Computed values

We ran vdW-DF-cx on palmierite-type strontium orthovanadate ((10-10) in-plane biaxial strain of -3%) and found that its calculated bandgap is 3.61 eV. In the lab, unstrained Sr3V2O8 (R-3m) shows a band gap of 3.45 eV (powder, 295 K, UV-visible diffuse reflectance).
We ran HISS on HfGeO4 (I41/a) and found that its calculated direct band gap is 7.539 eV.
We ran HISS on Ba<sub>3</sub>Zn<sub>2</sub>Sb<sub>4</sub> (C2/m) (remark: without LO-TO splitting) and found that its top zone-centre optical mode is 194 cm⁻¹.
When NiSiP (F-43m) is calculated with HSE06 hybrid DFT (remark: doubtful: it includes the strain energy of another functional's geometry), the E<sub>f</sub> is -0.12 eV/atom.
When lead(IV) sulfide (PbS<sub>2</sub>) (I4/mcm) (+1.2% strain applied along the [100] axis) is calculated with r2SCAN+SOC, the cell volume per atom is 23.9 A^3/atom.
When NaTl<sub>2</sub>AlF<sub>6</sub> (Fm-3m) is calculated with BLYP (remark: without LO-TO splitting), the top zone-centre optical mode is 501 cm⁻¹.
When AgBi3S6 (P-1) (+0.8% uniaxial strain along [010]) is calculated with DFT (PBEsol) (remark: without LO-TO splitting), the top zone-centre optical mode is 328 cm⁻¹.
When NbWVO9 (P3m1) is calculated with HSE06 hybrid DFT, the DOS near E<sub>F</sub> (about ±0.4 eV) is 0.151 states/eV per atom, the spin polarization P close to the Fermi level is -99.26 % and the largest single-site spin moment (m<sub>max</sub>) is 0.594 Bohr magnetons.
When CsRbSn<sub>2</sub>O<sub>3</sub> (R-3m) (under 4.5 GPa pressure) is calculated with r2SCAN meta-GGA (remark: without LO-TO splitting), the top zone-centre optical mode is 736 cm⁻¹.
We ran r2SCAN meta-GGA on lanthanum fluorosulfide (LaSF) (R-3m) and found that its lattice parameter a is 4.284 Å, its cell parameter along the c axis is 26.45 Å, its density ρ is 4.502 g/cc and its average nearest-neighbor distance is 2.689 Å. In experiments on LaSF (tetragonal PbFCl type, P4/nmm), the density is 5.581 g/cm³ (X-ray density).
We ran HSE06 hybrid DFT on Hg<sub>3</sub>Zn<sub>2</sub>Se<sub>2</sub>Te<sub>3</sub> (Imm2) and found that its cell volume per atom is 30.1 A^3/atom.
We ran r2SCAN0+SOC on ceria (CeO<sub>2</sub>) (Fm-3m) ((110) in-plane biaxial strain of -4.5%) and found that its calculated bandgap is 4.58 eV. In experiments on unstrained CeO2 (Fm-3m), the band gap is 3.19 eV.
When Y<sub>2</sub>ScInN<sub>4</sub> (Pmmm) is calculated with HSE06 hybrid DFT, the calculated direct band gap is 1.752 eV.
When Cd<sub>5</sub>S<sub>4</sub>Te (P3m1) is calculated with r2SCAN meta-GGA, the minimum optical phonon frequency ω<sub>min</sub> at the Γ point (imaginary modes negative) is 14.60 cm⁻¹.
When ScTiS (P4/nmm) is calculated with WC, the magnetic moment is 0.16 Bohr magnetons per atom.
We ran Stillinger-Weber (force field) on Cd<sub>4</sub>HgTe<sub>5</sub> (I-4) (remark: without LO-TO splitting) and found that its top zone-centre optical mode is 200 cm⁻¹.
When chalcopyrite cadmium silicon phosphide is calculated with HSE06 hybrid DFT, the cell volume per atom is 21.2 A^3/atom.
When GeSiO<sub>4</sub> (Cmmm) ((010) in-plane biaxial strain of +0.8%) is calculated with MN12-SX, the calculated direct band gap is 5.003 eV.
We ran PBEsol+SOC on SnGeSi4 (P3m1) (-1.6% uniaxial strain along [0001]) and found that its DOS near E<sub>F</sub> (about ±0.4 eV) is 0.089 states/eV per atom.
We ran TM on HfZrC<sub>2</sub> (Pmmn) and found that its DOS near E<sub>F</sub> (about ±0.2 eV) is 0.143 states/eV per atom.
We ran SCAN+rVV10 on PtRh2Zn (Cmmm) and found that its DOS near E<sub>F</sub> (about ±0.2 eV) is 0.801 states/eV per atom and its average Fermi velocity is 4.809 10⁵ m/s.
When orthorhombic potassium niobate is calculated with DFT (PBEsol), the lattice parameter a is 3.962 Å, the unit cell dimension b is 5.684 Å, the cell parameter along the c axis is 5.703 Å and the density ρ is 4.655 g/cc. In the lab, KNbO3 (Amm2) shows a = 4.007 Å (perovskite, on the paper's own axes) and a density of 4.617 g/cm³ (orthorhombic).
When PtAu<sub>2</sub>Al (I4/mcm) is calculated with HISS, the calculated bandgap is 0.00 eV.
When BeCd2STe2 (P63mc) is calculated with DFT (PBEsol), the E<sub>f</sub> is -0.42 eV/atom.